Computed values

Compound  Symmetry  System  Functional  Remark  Result  expt.
monoclinic LiSO3F (lithium fluorosulfonate)  C2/m  ε_biax = +1.5% in the (001) plane, all other strains zero  r2SCAN+D3(BJ)  -  lowest optical phonon frequency at Γ (imaginary shown as negative) 15.99 1/cm  -
trigonal Cd5HgSTe5  P3m1  -  PET-OMat-S (machine-learned potential)  -  ΔE_f -0.42 eV per atom  -
tetragonal Mg2TaIn  P4/mmm  -  PBEsol  -  bulk modulus K 88 GPa  -
rhombohedral CdInPS  R3m  -  PBEsol0  -  computed band gap E_g 2.07 eV  -
monoclinic SnPb2O6  C2/m  -  N12  -  ΔE_f -1.07 eV per atom  -
cubic SnSi3Ge4  P-43m  -  GFN1-xTB (tight binding)  -  maximum zone-centre phonon frequency ω_max of the modelled cell 334.2 1/cm; SiGe–SnGe mixing energy (F-43m endmembers as reference) -25.58 meV/atom  -
cubic Li2BeSi  F-43m  -  mTASK  -  direction-averaged hole mass m_h (harmonic mean) 0.126 m0  -
monoclinic In2Al3GaAs4P2  Cm  at a pressure of 3 GPa  DD-RSH-CAM  -  computed direct band gap 1.630 eV  -
hexagonal LiBaAs  P-6m2  -  PET-OMAD-S (machine-learned potential)  without LO-TO splitting  highest Γ-point phonon frequency 346 1/cm  -
orthorhombic CaZn3O4  Amm2  -  PBEsol  -  average electron effective mass 0.23 m0  -
tetragonal Sr2PtH4  I4/mmm  (001) plane strained biaxially by -1%  vdW-DF3-opt1  -  volume 13.9 Å³/atom  -
tetragonal IrCo2Al3  P4/mmm  -  HSE03  -  computed band gap E_g 0.00 eV  -
In  I4/mmm  -0.8% uniaxial strain along [110]  HSE06  -  computed band gap E_g 0.00 eV  unstrained In (I4/mmm): band gap 0 eV (a metal, no gap)
rhombohedral CuVN2  R-3m  -  HSE06  -  computed band gap E_g 0.00 eV  -
rhombohedral AuGePSe  R3m  -  PET-OMat-S (machine-learned potential)  -  Hill shear modulus 14.12 GPa; VRH Young's modulus 39.25 GPa; C11 68.33 GPa; C12 43.43 GPa; C13 55.47 GPa; C33 121.6 GPa  -
γ-iron disilicide  -  (111) plane strained biaxially by +1%  MACE-MPA-0 (machine-learned potential)  -  lowest optical phonon frequency at Γ (imaginary shown as negative) 255.2 1/cm  -
cubic Pb3As4  P-43m  -  PBEsol  -  DOS within ~0.2 eV of E_F 0.260 states/eV per atom; Hill shear modulus 13.44 GPa; VRH Young's modulus 34.79 GPa; C11 41.60 GPa; C12 21.44 GPa; C44 16.30 GPa  -
orthorhombic B4PAs2Sb  Pmm2  (100) plane strained biaxially by +1%  PET-OMat-S (machine-learned potential)  -  strain energy 2.696 meV/atom; average in-plane stress (σ_xx + σ_yy)/2 (tensile > 0) 2.985 GPa  -
orthorhombic Si2CSn  Fmm2  -  r2SCAN  -  largest Si–ligand distance in the first coordination shell 1.918 Å  -
orthorhombic Y2Ni2Ga  Immm  (001) plane strained biaxially by -1.5%  PET-OMat-S (machine-learned potential)  -  volume 18.4 Å³/atom  -
rhombohedral CdHg6Se7  R3m  -  PET-MAD-S 1.6 (machine-learned potential)  without LO-TO splitting  highest Γ-point phonon frequency 182 1/cm  -
monoclinic Pt3TeSSe4  Cm  -  r2SCAN+D3(BJ)  -  volume 21.4 Å³/atom  -
rhombohedral TaMo6  R-3m  (0001) plane strained biaxially by -2%  r2SCAN  -  lattice parameter along the a axis 4.393 Å; length of lattice vector c 19.62 Å; mass density 11.49 g cm⁻³; average nearest-neighbor distance 2.693 Å; d_min(Ta–first shell) 2.712 Å; largest Ta–ligand distance in the first coordination shell 2.826 Å  -
Y2Zn2AsSbO2  P4mm  -  r2SCAN  -  lowest optical phonon frequency at Γ (imaginary shown as negative) 51.65 1/cm; κ_ph(300 K) perpendicular to the c axis 4.290 W/m·K  -
trigonal La3GeTe2  P-3m1  -  LDA  -  DOS within ~0.2 eV of E_F 0.445 states/eV per atom  -
triclinic SbTeS2  P1  same cell size and shape as AsTeS2  HSE06+D3(BJ)  -  computed band gap E_g 1.02 eV  -
Y3RuZn2  P4/mmm  -  HISS  -  DOS within ~0.2 eV of E_F 0.557 states/eV per atom; Hill shear modulus 45.14 GPa; VRH Young's modulus 113.0 GPa; C11 150.8 GPa; C12 42.26 GPa; C13 54.33 GPa  -
trigonal Cu3AlNi2  P3m1  -  HISS  doubtful  volume 12.1 Å³/atom  -
rhombohedral AlSiP  R3m  -  PBEsol  -  Debye temperature (elastic) 555.2 K  -
tetragonal Sr2NbO4  I4/mmm  under uniaxial strain of -1% in the [110] direction  OFR2  -  DOS within ~0.2 eV of E_F 0.410 states/eV per atom; strain energy 0.624 meV/atom; uniaxial stress σ (positive in tension) -1.372 GPa  -
cubic Hf3SiC  Pm-3m  -  HSE06  -  ΔE_f -0.38 eV per atom  -
Nb3B2  P4/mbm  -  SOGGA  -  DOS within ~0.2 eV of E_F 0.280 states/eV per atom  -